Simulation summary

Task: estimate the r2SCAN meta-GGA result for orthorhombic CoAc3O6 in Cmc2_1, #36.
Answer: shear modulus μ 38 GPa and Young's modulus E 102 GPa

Task: estimate the r2SCAN meta-GGA result for BaMn2As2 in I4/mmm.
Answer: shear modulus μ 30 GPa and Young's modulus E 74 GPa

Q: What does r2SCAN meta-GGA give for BaGe7P12 in R-3?
A: The shear modulus μ is 18 GPa and the Young's modulus E is 47 GPa.

Task: estimate the r2SCAN meta-GGA result for monoclinic Co2Fe9 in C2/m, #12.
Answer: shear modulus μ 86 GPa and Young's modulus E 225 GPa

Task: estimate the r2SCAN meta-GGA result for double perovskite TaYSr2O6.
Answer: shear modulus μ 80 GPa and Young's modulus E 203 GPa

Q: What does DFT (PBEsol) give for orthorhombic Ni2La3Ge2 in Immm, #71?
A: The shear modulus μ is 21 GPa and the Young's modulus E is 57 GPa.

Q: What does r2SCAN meta-GGA give for hexagonal TlTh3C2 in P6_3/mmc, #194?
A: The shear modulus μ is 36 GPa and the Young's modulus E is 95 GPa.

Task: estimate the r2SCAN meta-GGA result for monoclinic K2S2O7 in C2/c, #15.
Answer: shear modulus μ 13 GPa and Young's modulus E 33 GPa

Q: What does r2SCAN meta-GGA give for o-MnYO3?
A: The shear modulus μ is 80 GPa and the Young's modulus E is 208 GPa.

Q: What does r2SCAN+rVV10 give for Bi3InSe6 in R3m?
A: The shear modulus μ is 16 GPa and the Young's modulus E is 41 GPa.

Q: What does r2SCAN+rVV10 give for MgTe in F-43m?
A: The shear modulus μ is 13.1 GPa and the Young's modulus E is 35.4 GPa.

Task: estimate the r2SCAN meta-GGA result for BiPd3O6 in Cmmm.
Answer: shear modulus μ 59 GPa and Young's modulus E 160 GPa

Task: estimate the r2SCAN meta-GGA result for YMn4B4 in P2/c.
Answer: shear modulus μ 122 GPa and Young's modulus E 292 GPa

Task: estimate the r2SCAN+rVV10 result for trigonal ScTe2 in P-3m1, #164.
Answer: shear modulus μ 5 GPa and Young's modulus E 15 GPa

Q: What does r2SCAN meta-GGA give for tetragonal AlGaFe in P4/nmm, #129?
A: The shear modulus μ is 96 GPa and the Young's modulus E is 229 GPa.

Q: What does r2SCAN+rVV10 give for zinc-blende AlSb?
A: The shear modulus μ is 32.3 GPa and the Young's modulus E is 81.5 GPa.
As measured, AlSb (F-43m) has a shear modulus of 31.9 GPa and a Young's modulus of 83 GPa (polycrystal, 298 K).

Q: What does r2SCAN meta-GGA give for orthorhombic Ta3Ti2B6 in Cmmm, #65?
A: The shear modulus μ is 232 GPa and the Young's modulus E is 545 GPa.

Task: estimate the r2SCAN+rVV10 result for chalcopyrite MgSiAs2.
Answer: shear modulus μ 32 GPa and Young's modulus E 82 GPa

Task: estimate the r2SCAN meta-GGA result for cubic SnBi12O20 in I23, #197.
Answer: shear modulus μ 33.8 GPa and Young's modulus E 85.3 GPa

Q: What does r2SCAN meta-GGA give for orthorhombic Al5GaFe6 in Cmmm, #65?
A: The shear modulus μ is 80 GPa and the Young's modulus E is 202 GPa.

Q: What does r2SCAN meta-GGA give for PbAl2O5 in Cmcm?
A: The shear modulus μ is 59 GPa and the Young's modulus E is 158 GPa.

Q: What does r2SCAN meta-GGA give for Fe4Co5 in I4/mmm?
A: The shear modulus μ is 111 GPa and the Young's modulus E is 281 GPa.

Q: What does r2SCAN+U give for cubic CoCu2O4 in Fd-3m, #227?
A: The shear modulus μ is 65 GPa and the Young's modulus E is 175 GPa.

Q: What does r2SCAN meta-GGA give for tetragonal Mn4YCaGe4 in P4/mmm, #123?
A: The shear modulus μ is 50 GPa and the Young's modulus E is 122 GPa.

Task: estimate the r2SCAN meta-GGA result for rhombohedral GaCdSbS in R3m, #160.
Answer: shear modulus μ 26 GPa and Young's modulus E 68 GPa

Q: What does r2SCAN meta-GGA give for monoclinic Ti6N5 in C2/m, #12?
A: The shear modulus μ is 161 GPa and the Young's modulus E is 397 GPa.

Q: What does r2SCAN meta-GGA give for trigonal AlZnCu4 in P3m1, #156?
A: The shear modulus μ is 41 GPa and the Young's modulus E is 113 GPa.

Q: What does r2SCAN meta-GGA give for hexagonal PtV2C in P6_3/mmc, #194?
A: The shear modulus μ is 128 GPa and the Young's modulus E is 330 GPa.

Task: estimate the r2SCAN meta-GGA result for trigonal Mg2ThSi2 in P-3m1, #164.
Answer: shear modulus μ 53 GPa and Young's modulus E 127 GPa

Q: What does r2SCAN+rVV10 give for monoclinic SbAsTe3 in C2/m, #12?
A: The shear modulus μ is 17 GPa and the Young's modulus E is 42 GPa.

Q: What does r2SCAN+rVV10 give for orthorhombic SOF9P in Pnma, #62?
A: The shear modulus μ is 10 GPa and the Young's modulus E is 26 GPa.

Q: What does r2SCAN+U give for trigonal VAgTeO6 in P-31c, #163?
A: The shear modulus μ is 28 GPa and the Young's modulus E is 75 GPa.